rVV10 run on Sn1 Te4 Zn3 (space group No. 123) (remark: doubtful) finished: density of states N(E) averaged over approximately E_F ± 0.2 eV = 0.349 states/eV per atom
PBE run on Fe2O3 (ferric oxide) (space group No. 167), ε_[1-100] = +0.5%, uniaxial finished: a = 4.784 Å, lattice parameter c = 13.31 Å, calculated density = 6.063 g/cm3, mean distance to the closest neighbouring atom = 1.892 Å, min. Fe–1NN distance = 1.890 Å, d_max from Fe to its first coordination shell = 1.964 Å; vs measured: unstrained Fe2O3 (hematite, R-3c): a = 5.038 Å (powder, natural sample, XRD Rietveld refinement), density = 5.2 g/cm³ (298 K)
PBEsol run on B20 cobalt monogermanide (space group No. 198) finished: average volume per atom = 12 Å³/atom
LDA run on FeS (iron(II) sulfide) (space group No. 129), (001)-plane biaxial strain: +1.6%, cell clamped out of plane (remark: doubtful: differences from other cells or methods may come from unequal k-meshes, smearings or other settings; without LO-TO splitting) finished: highest-frequency Γ mode without LO–TO splitting = 420 cm^-1
PBE0 run on Cs2 Li1 O4 V1 (space group No. 36), under biaxial strain of +2% in the (001) plane finished: theoretical E_g = 6.3 eV; vs measured: Cs2 Li1 O4 V1 (Cmc21): optical gap = 3.7 eV (at an unstated temperature, by diffuse reflectance, on a polycrystalline sample)
r²SCAN run on Ca1 Mn2 Sb2 (space group No. 164), at a pressure of 4 GPa finished: maximum atom-resolved spin moment = 4.139 μB; vs measured: Ca1 Mn2 Sb2 (P-3m1) at ambient pressure: ordered moment = 3.4 μB (for Mn, neutron diffraction)
PBEsol run on O8 Si3 Ti1 (space group No. 21) finished: formation enthalpy = -2.8 eV atom⁻¹
PBE run on Mg1 S1 Se1 Zn1 (space group No. 123) (remark: doubtful) finished: density of states N(E) averaged over approximately E_F ± 0.2 eV = 0.091 states/eV per atom
PW91 run on Ti3Co3GeSi2 (space group P-62m) finished: density of states N(E) averaged over approximately E_F ± 0.2 eV = 0.776 states/eV per atom
PET-MAD-S 1.6 (machine-learned potential) run on Nb1 Ru4 Ta2 W1 (space group No. 99), at a pressure of 2 GPa finished: average volume per atom = 15 Å³/atom
PBEsol run on Au1 Ni1 Pd1 Sn1 (space group No. 156), under biaxial strain of -2% in the (11-20) plane finished: mean biaxial stress (tension positive) = -2.145 GPa
SevenNet-0 (machine-learned potential) run on Cu1 O3 Zn2 (space group No. 156) finished: formation enthalpy = -1.1 eV atom⁻¹
PET-MAD-S 1.6+D3(BJ) (machine-learned potential) run on Al1 In5 P6 (space group No. 6), under biaxial strain of -1% in the (001) plane finished: E_strain = 2.225 meV/atom, mean biaxial stress (tension positive) = -1.482 GPa
MS2 run on PbBr2 (lead bromide), two-dimensional crystal, +1.2% equibiaxial in-plane strain finished: theoretical E_g (direct) = 3.447 eV
optB88-vdW run on D023 ZrAl3 (space group I4/mmm) finished: formation enthalpy = -0.5 eV atom⁻¹; vs measured: formation enthalpy = -206 kJ/mol (at 298 K, by solution calorimetry)
PBEsol run on Co3 Fe2 Mn1 (space group No. 47) (remark: doubtful) finished: average volume per atom = 10 Å³/atom
r²SCAN run on defect pyrochlore silver tantalate finished: Hill shear modulus = 69.42 GPa, E_VRH = 179.2 GPa, C11 = 217.3 GPa, C12 = 105.7 GPa, C44 = 80.35 GPa
GLLB-SC run on SnSi3O8 (space group C2/m), +1% biaxial strain in the (100) plane, other dimensions held finished: direction-averaged hole mass m_h (harmonic mean) = 1.598 mₑ
r²SCAN run on YScAlN3 (space group Imm2), +2.4% uniaxial strain along [001] finished: d_max from Y to its first coordination shell = 2.417 Å, mean strain normal to the load axis = -0.506 %
PET-MAD-S 1.6 (machine-learned potential) run on Ge3Si (space group R-3m), +0.5% biaxial strain in the (0001) plane finished: lowest zone-center optical phonon frequency (negative if imaginary) = 53.20 cm^-1
PBE+D3(BJ) run on Ga1 In3 S1 Se3 (space group No. 156) finished: effective mass of electrons = 0.10 mₑ
CHGNet 0.3.0 (machine-learned potential) run on Fe1 Nb1 O6 Pb2 (space group No. 123) (remark: not the ground state) finished: average volume per atom = 13 Å³/atom
PBEsol run on Cl4 Cs1 Lu1 (space group No. 166) finished: a = 4.823 Å, lattice parameter c = 26.31 Å, calculated density = 4.228 g/cm3, mean distance to the closest neighbouring atom = 2.767 Å
PBE run on B2 Cu1 Li1 Si2 (space group No. 164) finished: a = 3.426 Å, lattice parameter c = 7.409 Å, calculated density = 3.269 g/cm3, mean distance to the closest neighbouring atom = 2.217 Å
PBE+D3 run on Cd5 Pb1 S6 (space group No. 8), using the Cd5HgS6 cell parameters finished: theoretical E_g (direct) = 1.719 eV
MACE-MPA-0 (machine-learned potential) run on RuCu2Co3 (space group P3m1) finished: lowest zone-center optical phonon frequency (negative if imaginary) = 63.30 cm^-1
WC run on fluorite-type AuGa2 finished: average volume per atom = 19 Å³/atom; vs measured: volume = 18.57 Å³/atom (diffraction)
r2SCAN+rVV10 run on Ge1 Ni1 Pt1 Si1 (space group No. 99) (remark: doubtful: it includes the strain energy of another functional's geometry) finished: formation enthalpy = -0.3 eV atom⁻¹
PBE run on Fe2 Ga1 O4 (space group No. 74), (001)-plane biaxial strain: +2.4%, cell clamped out of plane (remark: doubtful) finished: density of states N(E) averaged over approximately E_F ± 0.4 eV = 0.542 states/eV per atom, DOS spin polarization near E_F = -0.62 %
PBEsol run on Ba2Zr2Ti3O12 (space group R-3), +3% uniaxial strain along [11-20] finished: effective mass of electrons = 2.11 mₑ
PBE run on FeCoF4 (space group Cmmm), -2.4% uniaxial strain along [010] (remark: doubtful) finished: a = 6.674 Å, lattice parameter c = 3.294 Å, min. Fe–1NN distance = 2.010 Å, d_max from Fe to its first coordination shell = 2.104 Å
PBEsol run on Ba1 O6 Sr1 Zr2 (space group No. 25) finished: lowest zone-center optical phonon frequency (negative if imaginary) = 45.44 cm^-1, mean clamped-ion dielectric constant = 4.776, long-wavelength refractive index n_∞ averaged over polarisation directions = 2.185